Within DFT (r2SCAN), ordered Ta0.5Nb0.5Pt in C2/m (+1.6% biaxial strain in the (001) plane) (remark: without LO-TO splitting) is found to have a highest zone-center phonon of 209 cm⁻¹.
Within r2SCAN+D3(BJ), Ca2CdI2Br4 in C2/m is found to have a formation energy of -1.95 eV per atom.
Within PET-OMAD-S (machine-learned potential), Zr2PtPdSi2 in Pmn21 is found to have a formation energy of -1.16 eV per atom.
Within DFT (PBEsol), MgBeSi2As4 in I-4 is found to have a formation energy of -0.20 eV per atom.
In the lab, unstrained PbNb2O6 (R3m) shows a volume of 13.62 Å³/atom (diffraction). Within DFT (r2SCAN), PbNb2O6 in C2/m (-3% biaxial strain in the (001) plane) is found to have a volume of 14.4 Å³ per atom.
In2AlAsSb2 in P3m1 (-1% biaxial strain in the (0001) plane) was studied in r2SCAN+SOC, where its computed band gap equals 0.00 eV.
ScIn2Al in P4/mmm was studied in DFT (r2SCAN), where its lowest optical phonon at the zone centre (negative if imaginary) equals 92.84 cm⁻¹, its resistivity from phonons at 300 K (in the basal plane) equals 11.66 μΩ cm, its resistivity from phonons at 300 K (along c) equals 13.22 μΩ cm, its electron-phonon coupling constant λ equals 0.365 and its electrons' mean free path at 300 K equals 11.71 nm.
Within vdW-DF3-opt2, Pb2SiO4 in I4/mmm is found to have a lowest optical phonon at the zone centre (negative if imaginary) of -25.06 cm⁻¹.
CdHgZn6Te8 in P3m1 was studied in PET-MAD-S 1.6 (machine-learned potential), where its elastic constant C44 equals 17.14 GPa, its Poisson's ratio (Hill average) equals 0.300, its longitudinal speed of sound in a polycrystal equals 3.471 km/s, its transverse speed of sound in a polycrystal equals 1.856 km/s and its elastic Debye temperature equals 198.3 K.
As measured, SiC (R3m) has a volume of 10.33 Å³/atom (diffraction). SiC in Cmmm was studied in GFN1-xTB (tight binding), where its volume equals 15.3 Å³ per atom.
CaPtAuIn in R3m was studied in DFT (PBEsol), where its elastic constant C13 equals 30.32 GPa, its elastic constant C33 equals 42.57 GPa, its elastic constant C44 equals 24.63 GPa, its Drude plasma energy (mean over directions) equals 6.215 eV, its Drude plasma energy (in the basal plane) equals 6.886 eV and its Drude plasma energy (along c) equals 4.591 eV.
Mg2HgZn2O5 in R3m (at 3 GPa) was studied in HSEsol, where its computed smallest direct gap equals 1.124 eV.
In experiments on CsI3 (Pnma), the volume is 47.45 Å³/atom (diffraction). Within hybrid DFT (HSE06), CsI3 in R-3m is found to have a volume of 50.6 Å³ per atom.
BaVO2 in R-3m was studied in CHGNet 0.3.0 (machine-learned potential) (remark: not the ground state), where its elastic constant C44 equals 61.60 GPa, its Poisson's ratio (Hill average) equals 0.293, its longitudinal speed of sound in a polycrystal equals 5.124 km/s, its transverse speed of sound in a polycrystal equals 2.775 km/s and its elastic Debye temperature equals 373.0 K.
Within PET-MAD-S 1.6+D3(BJ) (machine-learned potential), delafossite CuInO2 in R-3m (+1% uniaxial strain along [0001], other dimensions held) is found to have an energy relative to the unstrained cell of 1.457 meV/atom and a uniaxial stress, positive in tension of 3.377 GPa.
MnRe3Ga4Si4 in I4mm was studied in PET-OMat-S (machine-learned potential), where its shear modulus (Hill average) equals 127.8 GPa, its Young's modulus (Hill average) equals 309.7 GPa, its highest zone-centre vibration of the computed cell equals 427.6 cm⁻¹, its energy of mixing from ReGaSi and MnGaSi in the P4/nmm structure equals 16.02 meV/atom, its Poisson's ratio (Hill average) equals 0.212 and its longitudinal speed of sound in a polycrystal equals 5.859 km/s.
Within MS-B86bl, LaYPd2 in Pm is found to have a volume of 23.9 Å³ per atom.
Within r2SCAN+D3(BJ), Bi2Sb2S3 in R-3m is found to have a shear modulus (Hill average) of 20.75 GPa, a Young's modulus (Hill average) of 52.08 GPa, an elastic constant C11 of 94.39 GPa, an elastic constant C12 of 29.70 GPa, an elastic constant C13 of 25.40 GPa and an elastic constant C33 of 29.16 GPa.
Zr3Pd2Zn in P4mm was studied in DFT (PBEsol), where its formation energy equals -0.51 eV per atom.
Within DFT (r2SCAN), TiTaInC in P6_3mc is found to have a phonon-limited resistivity at 300 K of 23.7 μΩ cm.
Within LAK, ordered Hf0.75Zr0.25Ge in Cm (remark: doubtful: it includes the strain energy of another functional's geometry) is found to have an energy of mixing from ZrGe and HfGe in the Cmcm structure of 1.140 meV/atom.
Mg5Zn in R32 was studied in hybrid DFT (HSE06), where its density of states within about 0.2 eV of the Fermi level equals 0.306 states/eV per atom.
ordered In0.5Ga0.5P in Pmc2_1 was studied in DFT (LDA), where its volume equals 22.2 Å³ per atom.
Sn3Ge2C in I-4m2 was studied in hybrid DFT (HSE06), where its density of states within about 0.2 eV of the Fermi level equals 0.049 states/eV per atom.
Mg2NF in I41/amd (-2% biaxial strain in the (110) plane) was studied in PET-OMat-S (machine-learned potential), where its energy relative to the unstrained cell equals 6.669 meV/atom and its mean in-plane stress, positive in tension equals -4.868 GPa.
Ba2SeH2 in P-3m1 was studied in DFT (PBEsol), where its elastic constant C13 equals 23.77 GPa, its elastic constant C33 equals 60.87 GPa, its elastic constant C44 equals 20.84 GPa, its Poisson's ratio (Hill average) equals 0.267, its longitudinal speed of sound in a polycrystal equals 3.633 km/s and its transverse speed of sound in a polycrystal equals 2.048 km/s.
Within DFT (r2SCAN), RbPtO6Cl in P312 (-0.5% uniaxial strain along [0001]) is found to have a lattice constant a of 4.898 Å, a lattice constant c of 6.316 Å, a density of 5.215 g/cm³, a mean distance to the nearest neighbour of 1.866 Å, a shortest distance from Pt to its first shell of neighbours of 1.986 Å and a longest distance from Pt to its first shell of neighbours of 1.986 Å.
Li3As in Fm-3m was studied in AM05, where its computed band gap equals 1.15 eV.
Within hybrid DFT (HSE06), AuPbBi in F-43m is found to have a density of states within about 0.2 eV of the Fermi level of 0.310 states/eV per atom and a mean Fermi velocity of 8.719 10⁵ m/s.
Within DFT (PBEsol), TaTiN2 in Pmn2_1 is found to have an elastic Debye temperature of 391.6 K.
Within DFT (LDA), RbICl2 in R-3m is found to have a lowest optical phonon at the zone centre (negative if imaginary) of 39.37 cm⁻¹.
Experimentally, GdVO4 (I41/amd) has a volume of 13.86 Å³/atom (293 K, diffraction). GdVO4 in P4/nbm was studied in r2SCANh, where its volume equals 12.0 Å³ per atom.